{"compound": "beta1-Cu3Al", "space_group": "Fm-3m", "system": "-1% uniaxial strain along [001]", "method": "EAM (force field)", "remark": "without LO-TO splitting", "highest Γ-point phonon frequency [cm⁻¹]": 269}
{"compound": "Zn7Se2Te5", "space_group": "R3m", "method": "Stillinger-Weber (force field)", "remark": "without LO-TO splitting", "highest Γ-point phonon frequency [cm⁻¹]": 309}
{"compound": "Cs2SrMg2S4", "space_group": "C2/m", "system": "+1.6% (001) biaxial strain, out-of-plane dimension fixed", "method": "PBEsol", "remark": "without LO-TO splitting", "highest Γ-point phonon frequency [cm⁻¹]": 376}
{"compound": "SrCu2O2", "space_group": "I41/amd", "method": "PBEsol", "remark": "without LO-TO splitting", "highest Γ-point phonon frequency [cm⁻¹]": 612}
{"compound": "Hf2Ti2O", "space_group": "P4/mmm", "method": "HSE06", "remark": "without LO-TO splitting", "highest Γ-point phonon frequency [cm⁻¹]": 479}
{"compound": "Cd4HgS5", "space_group": "I-4m2", "method": "Stillinger-Weber (force field)", "remark": "without LO-TO splitting", "highest Γ-point phonon frequency [cm⁻¹]": 381}
{"compound": "In2TeSe", "space_group": "Cm", "system": "[010] axis strained by +3%, remaining dimensions unchanged", "method": "rVV10", "remark": "doubtful: it relaxed to a cell whose proportions differ from the given one's by over 8%; without LO-TO splitting", "highest Γ-point phonon frequency [cm⁻¹]": 183}
{"compound": "CdSiP2", "space_group": "I-42d", "system": "[110] axis strained by +3.6%, remaining dimensions unchanged", "method": "PBEsol", "remark": "without LO-TO splitting", "highest Γ-point phonon frequency [cm⁻¹]": 457}
{"compound": "Zr2MoTiSi4", "space_group": "Pm", "method": "PBEsol", "remark": "without LO-TO splitting", "highest Γ-point phonon frequency [cm⁻¹]": 437}
{"compound": "Li2TiI6", "space_group": "R-3", "system": "cell parameters taken from Li2HfI6", "method": "rVV10", "remark": "without LO-TO splitting", "highest Γ-point phonon frequency [cm⁻¹]": 248}
{"compound": "BSi2P", "space_group": "I-42d", "method": "PBEsol", "remark": "without LO-TO splitting", "highest Γ-point phonon frequency [cm⁻¹]": 763}
{"compound": "In4AlP4Sb", "space_group": "Imm2", "system": "-0.75% uniaxial strain along [010]", "method": "r²SCAN", "remark": "without LO-TO splitting", "highest Γ-point phonon frequency [cm⁻¹]": 397}
{"compound": "Pb5C4Ge", "space_group": "I-4m2", "system": "(001) in-plane biaxial strain of +1%", "method": "PET-OMat-S (machine-learned potential)", "remark": "without LO-TO splitting", "highest Γ-point phonon frequency [cm⁻¹]": 483}
{"compound": "YZn3InO6", "space_group": "R3m", "method": "SevenNet-l3i5+D3(BJ) (machine-learned potential)", "remark": "without LO-TO splitting", "highest Γ-point phonon frequency [cm⁻¹]": 696}
{"compound": "In2GaAlSb3As", "space_group": "P1", "system": "+2% biaxial strain in the (001) plane, other dimensions held", "method": "PBEsol", "remark": "without LO-TO splitting", "highest Γ-point phonon frequency [cm⁻¹]": 306}
{"compound": "BaZrO3", "space_group": "I4/mcm", "system": "[110], [001] shear strain component = +1.5%", "lab value": "unstrained BaZrO3 (cubic perovskite, Pm-3m): highest zone-centre phonon 520 cm⁻¹ (ceramic, IR spectroscopy)", "method": "r²SCAN", "remark": "without LO-TO splitting", "highest Γ-point phonon frequency [cm⁻¹]": 798}
{"compound": "MgNiCuZn", "space_group": "F-43m", "system": "5 GPa", "method": "PET-OMat-S (machine-learned potential)", "remark": "without LO-TO splitting", "highest Γ-point phonon frequency [cm⁻¹]": 320}
{"compound": "MgIr2Sn2", "space_group": "P-3m1", "system": "(11-20) in-plane biaxial strain of +1.5%", "method": "HSE06", "remark": "without LO-TO splitting", "highest Γ-point phonon frequency [cm⁻¹]": 306}
{"compound": "NbRu2Cu", "space_group": "Fm-3m", "method": "HSE06", "remark": "without LO-TO splitting", "highest Γ-point phonon frequency [cm⁻¹]": 201}
{"compound": "KRhF6", "space_group": "R-3", "method": "r²SCAN", "remark": "without LO-TO splitting", "highest Γ-point phonon frequency [cm⁻¹]": 640}
{"compound": "MgCd4Se2Te3", "space_group": "R3m", "system": "6 GPa", "method": "PBEsol", "remark": "without LO-TO splitting", "highest Γ-point phonon frequency [cm⁻¹]": 315}
{"compound": "irarsite (IrAsS)", "space_group": "P2_13", "method": "r²SCAN+D3(BJ)", "remark": "without LO-TO splitting", "highest Γ-point phonon frequency [cm⁻¹]": 400}
{"compound": "NbWCuAl3", "space_group": "R3m", "method": "PBEsol", "remark": "without LO-TO splitting", "highest Γ-point phonon frequency [cm⁻¹]": 566}
{"compound": "Ta3Cu2", "space_group": "I4/mmm", "method": "EAM (force field)", "remark": "without LO-TO splitting", "highest Γ-point phonon frequency [cm⁻¹]": 194}